First-principles data

According to r2SCAN, trigonal Cd3SSe2 [P31m] (remark: without LO-TO splitting) has a highest optical phonon frequency at Γ of 269 cm⁻¹.

At the HISS level, orthorhombic NbRh5 [Cmmm] (remark: without LO-TO splitting) shows a highest optical phonon frequency at Γ of 273 cm⁻¹.

According to N12, orthorhombic ordered Mg0.25Cd0.25Zn0.5O [Cmmm] (remark: without LO-TO splitting) has a highest optical phonon frequency at Γ of 549 cm⁻¹.

According to r2SCAN, Li2CdSnBr6 [R3] (+1.5% biaxial strain in the (10-10) plane, other dimensions held) (remark: without LO-TO splitting) has a highest optical phonon frequency at Γ of 214 cm⁻¹.

According to PBEsol, trigonal KLiPdF6 [P312] (cell parameters taken from RbLiPdF6) (remark: without LO-TO splitting) has a highest optical phonon frequency at Γ of 593 cm⁻¹.

At the PET-OMAD-S (machine-learned potential) level, Pd3In [Pm-3m] (remark: without LO-TO splitting) shows a highest optical phonon frequency at Γ of 201 cm⁻¹.

According to PBEsol, Y2RuAgC [P4/mmm] (remark: without LO-TO splitting) has a highest optical phonon frequency at Γ of 736 cm⁻¹.

According to PBEsol, tetragonal Ti2Ni3Al [P4/mmm] (cell parameters taken from Ti2Ru3Al) (remark: without LO-TO splitting) has a highest optical phonon frequency at Γ of 280 cm⁻¹.

At the r²SCAN+D3(BJ) level, monoclinic Hf2TiS5Se [Cm] (uniaxial [100] strain of +1.5%) (remark: without LO-TO splitting) shows a highest optical phonon frequency at Γ of 344 cm⁻¹.

At the PET-OMat-S (machine-learned potential) level, hexagonal BaAlSn [P-6m2] (remark: without LO-TO splitting) shows a highest optical phonon frequency at Γ of 296 cm⁻¹.

According to r2SCAN, Cd3MgSTe3 [P3m1] (remark: without LO-TO splitting) has a highest optical phonon frequency at Γ of 282 cm⁻¹.

According to r2SCAN, rhombohedral Li4RaSb2 [R-3m] (-0.5% equibiaxial strain in (0001)) (remark: without LO-TO splitting) has a highest optical phonon frequency at Γ of 365 cm⁻¹.

According to PBEsol, Al2BAs3 [P3m1] (at 1.5 GPa) (remark: without LO-TO splitting) has a highest optical phonon frequency at Γ of 636 cm⁻¹.

According to rVV10, orthorhombic oxygen [Cmcm] (at p = 6 GPa) (remark: without LO-TO splitting) has a highest optical phonon frequency at Γ of 1509 cm⁻¹.

According to PET-MAD-S 1.6+D3(BJ) (machine-learned potential), trigonal Al3NP2 [P3m1] (remark: without LO-TO splitting) has a highest optical phonon frequency at Γ of 697 cm⁻¹.

At the LDA level, tetragonal Y2CuZnBi2O2 [P-4m2] (remark: without LO-TO splitting) shows a highest optical phonon frequency at Γ of 516 cm⁻¹.

According to optPBE-vdW, hexagonal dipotassium ditelluride [P63/mmc] (remark: without LO-TO splitting) has a highest optical phonon frequency at Γ of 162 cm⁻¹.

According to SevenNet-l3i5 (machine-learned potential), tetragonal Pt5GaP [P4/mmm] (uniaxial [110] strain of -4.5%) (remark: without LO-TO splitting) has a highest optical phonon frequency at Γ of 337 cm⁻¹.

At the PBEsol+D3 level, SeOF2 [P21/m] (at 1 GPa) (remark: doubtful: it relaxed to a cell whose proportions differ from the given one's by over 8%; without LO-TO splitting) shows a highest optical phonon frequency at Γ of 930 cm⁻¹.

According to r2SCAN, monoclinic Na2Li2SnO4 [C2/m] (remark: without LO-TO splitting) has a highest optical phonon frequency at Γ of 606 cm⁻¹.

According to GFN1-xTB (tight binding), epsilon-dititanium nitride [P42/mnm] (uniaxial [110] strain of -0.75%) (remark: without LO-TO splitting) has a highest optical phonon frequency at Γ of 370 cm⁻¹.

According to r²SCAN+rVV10, 2H-lead iodide (remark: without LO-TO splitting) has a highest optical phonon frequency at Γ of 114 cm⁻¹. As measured, PbI2 (layered hexagonal, P-3m1) has a highest zone-centre phonon of 94.1 cm⁻¹ (film, 300 K, Raman).

At the PBEsol level, M'-type gadolinium tantalate (+1% equibiaxial strain in (001)) (remark: without LO-TO splitting) shows a highest optical phonon frequency at Γ of 783 cm⁻¹.

According to SevenNet-0+D3(BJ) (machine-learned potential), tetragonal tantalum arsenide [I41md] (uniaxial [001] strain of +1.5%) (remark: without LO-TO splitting) has a highest optical phonon frequency at Γ of 227 cm⁻¹. Measurements on unstrained TaAs (non-centrosymmetric body-centred tetragonal, I41md) find a highest zone-centre phonon of 260.9 cm⁻¹ (single crystal, 300 K, polarized Raman scattering).

According to PET-OMAD-S (machine-learned potential), orthorhombic WAu3 [Pmmm] (cell parameters taken from WPt3) (remark: without LO-TO splitting) has a highest optical phonon frequency at Γ of 206 cm⁻¹.

At the r²SCAN+D3(BJ) level, monoclinic SrZrP2O8 [C2/m] (remark: without LO-TO splitting) shows a highest optical phonon frequency at Γ of 1209 cm⁻¹.

According to PBEsol, MoZnInF6 [P312] (remark: without LO-TO splitting) has a highest optical phonon frequency at Γ of 484 cm⁻¹.

At the r²SCAN+D3(BJ) level, orthorhombic zinc silicon nitride (+0.5% equibiaxial strain in (001)) (remark: without LO-TO splitting) shows a highest optical phonon frequency at Γ of 951 cm⁻¹.

At the PBEsol level, orthorhombic Fr2LiTl3Cl6 [Amm2] (remark: without LO-TO splitting) shows a highest optical phonon frequency at Γ of 404 cm⁻¹.

At the r2SCAN level, α-VIr [Cmmm] (uniaxial [100] strain of -1%) (remark: without LO-TO splitting) shows a highest optical phonon frequency at Γ of 357 cm⁻¹.

At the SevenNet-l3i5 (machine-learned potential) level, scheelite-type calcium tungstate (remark: without LO-TO splitting) shows a highest optical phonon frequency at Γ of 851 cm⁻¹. In the lab, CaWO4 (I41/a) shows a highest zone-centre phonon of 912 cm⁻¹ (scheelite, single crystal, Raman, Ag mode).

According to PBEsol, hexagonal AgCuGa2O4 [P-6m2] (-1.2% equibiaxial strain in (0001)) (remark: without LO-TO splitting) has a highest optical phonon frequency at Γ of 730 cm⁻¹.